Simulation summary

SevenNet-0 (machine-learned potential) gives Hg2SnSiSb4 (I-4) a ΔH$_{f}$ of 0.1 eV atom⁻¹.

HSE gives barium strontium silicide (BaSrSi) (F$\bar{4}$3m) (remark: doubtful) a directional harmonic mean hole mass ⟨1/m$_{h}$*⟩⁻¹ of 0.615 m0.

OFR2 predicts that Zn$_{2}$Mg$_{2}$STe$_{3}$ (Pmm2) (+1% uniaxial deformation along [100]) has a ΔE vs. the undeformed cell of 0.347 meV atom⁻¹ and a tension-positive uniaxial stress of 0.504 GPa.

PET-MAD-S 1.6 (machine-learned potential) predicts that Cs$_{3}$H$_{2}$F (Immm) has a ΔH$_{f}$ of -1.1 eV atom⁻¹.

vdW-DF2 predicts that cobalt aluminum germanide (Co$_{2}$AlGe$_{2}$) (P$\bar{3}$m1) has a stiffness matrix element C33 of 217.7 GPa, a stiffness matrix element C44 of 43.07 GPa, a VRH Poisson's ratio of 0.310, a longitudinal wave velocity of the polycrystalline aggregate of 5.007 km/s, a transverse acoustic velocity v$_{T}$ in polycrystalline form of 2.628 km/s and a Debye temperature from elastic constants of 355.2 K.

r²SCAN predicts that tantalum titanium niobium silicide (TaTiNb$_{4}$Si$_{4}$) (P4/m) has a lowest zone-centre optic mode frequency (negative when imaginary) of 109.5 cm-1.

GGA-PBEsol predicts that Cu2HgSnS4 (I-42m) has a theoretical E$_{gap}$ of 0.0 eV. Experiment gives it a band gap of 0.83 eV (powder, UV/Vis/NIR diffuse reflectance).

GGA-PBEsol gives the Ti-Au compound TiAu$_{3}$ (R$\bar{3}$m) a density of states within about 0.4 eV of the Fermi energy of 1.256 states/eV per atom, a spin polarisation in the vicinity of the Fermi level of 41.45 % and a largest atomic spin magnetic moment of 1.177 μ_B.

GGA-PBEsol gives VWCSi (Pmm2) an electron-phonon resistivity at 300 K of 84 μΩ-cm.

MACE-MPA-0 (machine-learned potential) gives CaCs$_{2}$ClI$_{3}$ (Immm) an atomic volume of 48 A^3/atom.

optB86b-vdW predicts that ReMo2S5Te (Cm) (remark: doubtful: it includes the strain energy of another functional's geometry) has a ΔH$_{f}$ of -0.7 eV atom⁻¹.

HSE predicts that the Be-Pd compound Be$_{5}$Pd (F$\bar{4}$3m) has a density of states within about 0.2 eV of the Fermi energy of 0.115 states/eV per atom.

r²SCAN predicts that Pd2CuSn2 (P-3m1) has a ΔH$_{f}$ of -0.3 eV atom⁻¹.

HSE06+D3(BJ) gives La$_{2}$SeF$_{2}$Cl$_{2}$ (R$\bar{3}$m) an electron band mass of 0.57 m0.

r2SCAN+D3(BJ) predicts that PtTiSSe$_{3}$ (Pm) has a ΔH$_{f}$ of -0.9 eV atom⁻¹.

PET-MAD-S 1.6 (machine-learned potential) gives the Ta-Nb compound Ta$_{2}$Nb (I4/mmm) a ΔH$_{f}$ of 0.0 eV atom⁻¹.

SevenNet-0+D3(BJ) (machine-learned potential) predicts that AuCuS$_{4}$Cl$_{2}$ (C2) has a ΔH$_{f}$ of -0.2 eV atom⁻¹.

HSE predicts that chromium aluminum boride (Cr$_{2}$AlB) (P6$_{3}$/mmc) (+1.6% uniaxial deformation along [11$\bar{2}$0]) has a lowest zone-centre optic mode frequency (negative when imaginary) of 139.5 cm-1.

GGA-PBEsol gives Ba$_{4}$SeS$_{2}$Te (Pmmm) (+1% uniaxial deformation along [001]) an atomic volume of 35 A^3/atom.

GGA-PBEsol predicts that LaCu3Al2 (P6/mmm) has a Voigt–Reuss–Hill shear modulus of 43.23 GPa, a Young's modulus E in the Hill approximation of 113.4 GPa, a stiffness matrix element C11 of 134.7 GPa, a stiffness matrix element C12 of 75.66 GPa, a stiffness matrix element C13 of 74.61 GPa and a stiffness matrix element C33 of 195.5 GPa.

HSE gives the Ti-Rh-Pd-Ag compound TiRhPdAg (Pmmm) a bulk modulus B of 188 GPa.

HSE06@PBE gives bismuth selenide chloride (P6$_{3}$mc) (in the BiTeCl lattice) a theoretical E$_{g}$ (direct) of 1.892 eV.

r2SCAN+SOC gives Mg4La5Y3 (I4/mmm) a density of states within about 0.4 eV of the Fermi energy of 1.157 states/eV per atom and an enthalpy of mixing ΔH$_{mix}$ from the P4/mmm end members MgLa$_{2}$ and MgY$_{2}$ of -2.631 meV atom⁻¹.

HSE predicts that the Ti-Pt-Cu-In compound TiPtCuIn (F$\bar{4}$3m) has a lowest zone-centre optic mode frequency (negative when imaginary) of 99.45 cm-1.